hybrid DFT (HSE06) gives Y<sub>2</sub>CuAl intermetallic [Fm-3m, #225] a bulk modulus K of 67 GPa. hybrid DFT (HSE06) predicts that AlSc<sub>3</sub>Ru<sub>2</sub> intermetallic [P4/mmm, #123] (using the MgSc<sub>3</sub>Ru<sub>2</sub> cell parameters) has a calculated electronic band gap of 0.00 eV. DFT (LDA) gives Hf<sub>5</sub>ZrC (hafnium zirconium carbide) [Cm, #8] a density of states within about 0.4 eV of the Fermi energy of 0.881 states/eV per atom. TM gives MgAl<sub>2</sub>O<sub>4</sub> (magnesium aluminum oxide) [Cmcm, #63] ([001] axis strained uniaxially by -0.5%) a volume per atom of 8.5 A^3/atom. Experiment gives unstrained MgAl2O4 (Fd-3m) a volume of 9.42 Å³/atom (diffraction). r2SCAN+D4 predicts that SiO<sub>2</sub> [C222<sub>1</sub>, #20] has a volume per atom of 14.4 A^3/atom. As measured, SiO2 (C2221) has a volume of 15.08 Å³/atom (diffraction). DFT (r2SCAN) predicts that Y2IrSi [Amm2] (+2% uniaxial strain along [001], other dimensions held) has a lowest zone-center optical phonon frequency (negative if imaginary) of 91.14 cm⁻¹. DFT (r2SCAN) predicts that Ni<sub>2</sub>B (nickel boride) [I4/mcm, #140] ([001] axis strained uniaxially by -2.4%) has a lowest zone-center optical phonon frequency (negative if imaginary) of 162.5 cm⁻¹. DFT-PBEsol gives KZn₂BO₃Cl₂ [R32] ((0001) biaxial strain, ε = -0.75%) a total energy per atom referenced to zero strain of 0.769 meV per atom and an average of the two in-plane principal stresses (tension taken as positive) of -0.802 GPa. DFT (LDA) predicts that MnCoIrSn intermetallic [Pmmm, #47] has a density of states within about 0.2 eV of the Fermi energy of 0.857 states/eV per atom, a mean magnitude of the group velocity on the Fermi surface of 2.337 10⁵ m/s, a spin polarisation near the Fermi level of 14.73 % and a largest atomic spin magnetic moment of 3.150 μB. DFT-PBEsol predicts that SrCaSe<sub>6</sub> (strontium calcium selenide) [P-4, #81] has a direction-averaged hole mass m<sub>h</sub> (harmonic mean) of 1.748 m_0, a shear modulus (VRH average) of 26.00 GPa, a Hill-averaged Young's modulus of 65.04 GPa, a C<sub>11</sub> of 73.75 GPa and a C<sub>12</sub> of 43.26 GPa. DFT (LDA) predicts that NbMnIrNi [Pmmm] has a magnetization M of 0.50 Bohr magnetons per atom. vdW-DF3-opt2 predicts that Al<sub>4</sub>NAs<sub>2</sub>Bi [I-4, #82] has an enthalpy of formation of -0.41 eV/atom. DFT (r2SCAN) gives Sb<sub>3</sub>GaN<sub>2</sub>As<sub>2</sub> [Amm2, #38] a crystal density of 6.354 g/cm³, an average nearest-neighbor distance ⟨d<sub>NN</sub>⟩ of 2.272 Å, an a-axis length of 3.591 Å, a unit-cell parameter b of 9.916 Å, a lattice constant c of 8.996 Å and an average distance from the Sb site to its 2 nearest neighbors of 2.393 Å. HSEsol gives Zn<sub>3</sub>SnSeTe<sub>3</sub> [P4/mmm, #123] a calculated electronic band gap of 0.00 eV. AM05 predicts that CaMoO<sub>4</sub> (calcium molybdenum oxide) [P2/c, #13] has a calculated electronic band gap of 2.95 eV. Experiment gives CaMoO4 (tetragonal scheelite, I41/a) a band gap of 4.5 eV (single crystal, optical absorption). DFT-PBEsol predicts that AgCd2InSe4 [Cm] has an enthalpy of formation of -0.45 eV/atom. MVS gives Ti3IrCo2 [P4/mmm] a density of states within about 0.2 eV of the Fermi energy of 0.724 states/eV per atom, a spin polarisation near the Fermi level of 67.43 % and a largest atomic spin magnetic moment of 1.440 μB. DFT (LDA) predicts that half-Heusler YNiBi [F-43m, #216] has a volume per atom of 21.0 A^3/atom. DFT (LDA) gives SnSiGe4N8 [Pm] an enthalpy of formation of -0.50 eV/atom. optB86b-vdW gives Hf<sub>4</sub>SSe<sub>7</sub> [P3m1, #156] a calculated min. direct gap of 1.206 eV. DFT (r2SCAN) predicts that tetragonal PbTiO3 [P4mm] (-1% biaxial strain in the (110) plane) has a total energy per atom referenced to zero strain of 1.617 meV per atom and an average of the two in-plane principal stresses (tension taken as positive) of -1.989 GPa. hybrid DFT (HSE06) gives NiCuAl<sub>2</sub> intermetallic [P3m1, #156] (remark: without LO-TO splitting) a highest optical phonon frequency at Γ of 359 cm⁻¹. DFT (r2SCAN) gives Fe2AsPTe2 [P-1] an enthalpy of formation of -0.17 eV/atom. DFT (LDA) gives LaAl<sub>3</sub> intermetallic [Pm-3m, #221] (remark: doubtful: it includes the strain energy of another functional's geometry) an E − E(P63/mmc) of 143.4 meV per atom.